Simulation summary

Calculations on CeAsSb [P4/nmm] with TM (remark: doubtful) yield a DOS near E_F (about ±0.2 eV) of 0.728 states/eV per atom.
With OFR2, we obtain for V6TaMn [Cmmm] a DOS near E_F (about ±0.2 eV) of 1.382 states/eV per atom.
Calculations on FeCo2S4 [C2/m] with LDA yield a DOS near E_F (about ±0.2 eV) of 0.673 states/eV per atom, a spin polarization near E_F of -10.02 % and a max. atomic spin moment m_s of 0.633 μB.
Calculations on Mn2Co5Pt [P4mm] (+2% biaxial strain in the (110) plane) with PBEsol yield a DOS near E_F (about ±0.2 eV) of 1.018 states/eV per atom, a spin polarization near E_F of -26.21 %, a max. atomic spin moment m_s of 3.334 μB, a strain energy of 8.815 meV per atom and an average in-plane stress (σ_xx + σ_yy)/2 (tensile > 0) of 6.031 GPa.
With HISS, we obtain for YGeSi [Cmcm] a DOS near E_F (about ±0.2 eV) of 0.325 states/eV per atom.
Calculations on Fe5Ga [P4/mmm] with MS1 yield a DOS near E_F (about ±0.2 eV) of 0.638 states/eV per atom, a spin polarization near E_F of -37.04 % and a max. atomic spin moment m_s of 2.596 μB.
With r²SCAN+SOC, we obtain for Al2TaC2 [Immm] (at 3 gigapascals) a DOS near E_F (about ±0.2 eV) of 0.339 states/eV per atom.
With rev-vdW-DF2, we obtain for Ga4S4TeSe [Cm] (lattice parameters set to Al4S4TeSe values) a DOS near E_F (about ±0.2 eV) of 0.179 states/eV per atom.
Calculations on BaYTi2O6 [P4/mmm] with LDA yield a DOS near E_F (about ±0.2 eV) of 0.262 states/eV per atom.
Calculations on MgLaPd2 [R-3m] with r2SCAN yield a DOS near E_F (about ±0.2 eV) of 0.427 states/eV per atom and a mean magnitude of the group velocity on the Fermi surface of 5.502 10⁵ m/s.
Calculations on VPd3 [P63/mmc] with r2SCAN yield a DOS near E_F (about ±0.2 eV) of 0.708 states/eV per atom and a max. atomic spin moment m_s of 1.784 μB.
With PBEsol, we obtain for CrCo2 [Cm] (at 8 gigapascals) a DOS near E_F (about ±0.2 eV) of 1.271 states/eV per atom, a spin polarization near E_F of 3.74 % and a max. atomic spin moment m_s of 0.375 μB.
With PBEsol, we obtain for Mo3CoPt2Ni2 [Pmmm] (on the lattice of Fe3CoPt2Ni2) a DOS near E_F (about ±0.2 eV) of 0.961 states/eV per atom.
Calculations on LaPtAl [C2/m] with HSE06 yield a DOS near E_F (about ±0.2 eV) of 0.406 states/eV per atom.
With r2SCAN, we obtain for Ta5W4 [I4/mmm] a DOS near E_F (about ±0.2 eV) of 0.794 states/eV per atom.
With r2SCAN, we obtain for Co8Pt [I4/mmm] (-0.5% [110] uniaxial strain) a DOS near E_F (about ±0.2 eV) of 0.786 states/eV per atom, a spin polarization near E_F of -67.66 % and a max. atomic spin moment m_s of 1.890 μB.
With HSE06, we obtain for Y2AuZn3 [P4mm] a DOS near E_F (about ±0.2 eV) of 0.456 states/eV per atom.
With LDA (VWN), we obtain for Mo2Ir3Co3 [P-6m2] a DOS near E_F (about ±0.2 eV) of 0.870 states/eV per atom, a spin polarization near E_F of 9.65 % and a max. atomic spin moment m_s of 0.487 μB.
Calculations on YB6 [Pm-3m] with LDA yield a DOS near E_F (about ±0.2 eV) of 0.118 states/eV per atom.
Calculations on WGaP [C2] with LDA (VWN) yield a DOS near E_F (about ±0.2 eV) of 0.291 states/eV per atom.
Calculations on B20-type MnGe (-1.5% [001] uniaxial strain) with r2SCAN yield a DOS near E_F (about ±0.2 eV) of 0.399 states/eV per atom, a spin polarization near E_F of -16.38 % and a max. atomic spin moment m_s of 2.489 μB. Measurements on unstrained MnGe (B20 cubic, P213) find an ordered moment of 1.83 μB (for Mn, 10 K, neutron powder diffraction).
With PBEsol, we obtain for ZrNi7 [P-6m2] a DOS near E_F (about ±0.2 eV) of 1.587 states/eV per atom, a spin polarization near E_F of -36.52 % and a max. atomic spin moment m_s of 0.239 μB.
Calculations on HfTiAu2 [C2/m] with HISS yield a DOS near E_F (about ±0.2 eV) of 0.301 states/eV per atom, a spin polarization near E_F of -9.06 % and a max. atomic spin moment m_s of 1.385 μB.
With PBEsol, we obtain for La4Ag2CdGa [R-3m] a DOS near E_F (about ±0.2 eV) of 1.177 states/eV per atom.